Computed values

Ni2In2O5 (P-1) | r2SCAN+U | formation enthalpy: -1.53 eV per atom
NaOsSiO5 (C2/c) | r2SCAN meta-GGA | volumetric mass density: 5.78 g/cm^3 | decomposition energy (negative if stable): -2 meV per atom | E_coh: 5.55 eV per atom
TiAuP (P3) | r2SCAN+rVV10 | V/N: 16.3 A^3/atom
AuCrS2 (P63/mmc) | HSE06 hybrid DFT | V/N: 19.4 A^3/atom; vs measured: AuCrS2 (R3m): volume = 18.78 Å³/atom (diffraction)
Y4ZrSi (Cmcm) | r2SCAN meta-GGA (remark: the magnetic order is undecided) | magnetic moment: 0.19 μB/atom
YCoMnO5 (C2/c) | r2SCAN+U | formation enthalpy: -2.26 eV per atom
KHf2V3O12 (R-3c) | r2SCAN+rVV10 | compression modulus: 91 GPa
HgP2 (P63/mmc) | r2SCAN+rVV10 | V/N: 22.5 A^3/atom
Ba3Zn3Bi4 (I-43d) | r2SCAN meta-GGA | V/N: 31.2 A^3/atom
YNbCo (Pbcm) | r2SCAN meta-GGA | formation enthalpy: 0.09 eV per atom
Mg2MoO5 (P-1) | r2SCAN meta-GGA | calculated bandgap energy: 3.01 eV
RhNb2O7 (Pnna) | r2SCAN+rVV10 | volumetric mass density: 5.81 g/cm^3 | decomposition energy (negative if stable): 84 meV per atom | E_coh: 6.20 eV per atom | density of states at the Fermi energy: 0.15 per eV per atom